DFT results

compound, space group, case, method, remark, result, experiment
Ba2MnFeO6, P4/mmm, -1.6% uniaxial strain parallel to [100], DFT-PBEsol, -, N(E) within ~0.2 eV of E_F 0.346 states/eV per atom; spin polarisation in the vicinity of the Fermi level 58.15 %; elastic strain energy 2.064 meV/atom; longitudinal stress in uniaxial tension (+) or compression (−) -3.327 GPa, -
NbMoN2, P3m1, -, DFT-PBEsol, -, N(E) within ~0.2 eV of E_F 0.330 states/eV per atom, -
Ag3Bi2ScSe6, P-3m1, -, PET-MAD-S 1.6 (machine-learned potential), without LO-TO splitting, highest phonon wavenumber at q = 0 (without LO–TO splitting) 242 cm-1, -
ScSbSe2Te, R3m, -, PET-MAD-S 1.6+D3(BJ) (machine-learned potential), -, B_0 40 GPa, -
CdHgS2, P-4m2, +2.25% shear strain between [110] and [001], DFT-PBEsol, without LO-TO splitting, highest phonon wavenumber at q = 0 (without LO–TO splitting) 279 cm-1, -
BiAlO3, R32, -, DFT-PBE, -, calculated band gap 1.29 eV, -
WMo3Te8, P-6m2, -3% uniaxial strain parallel to [11-20], DFT (LDA), -, elastic strain energy 10.04 meV/atom; longitudinal stress in uniaxial tension (+) or compression (−) -4.583 GPa, -
SiGe3O8, Immm, (001) plane strained biaxially by -1%, DFT-PBE, -, elastic strain energy 4.217 meV/atom; average in-plane stress (tensile positive) -6.869 GPa, -
Ge4HfSnO8, P2/m, -, DFT-PBEsol, -, direction-averaged hole mass m_h (harmonic mean) 1.230 m₀, -
ScAgO3, P63cm, at 4 gigapascals, DFT (LDA), -, V/N 11.6 Å^3/atom, -
maldonite (Au2Bi), -, -, PET-OMAD-S (machine-learned potential), -, V/N 20.8 Å^3/atom, volume 20.87 Å³/atom (diffraction)
Ca3BiNiO6, C2/c, -, PBE+U, -, "unit-cell edge length a 9.975 angstrom; length of lattice vector b 9.678 angstrom; c 6.735 angstrom; ∠(a, c) of the conventional cell 95.50 °", -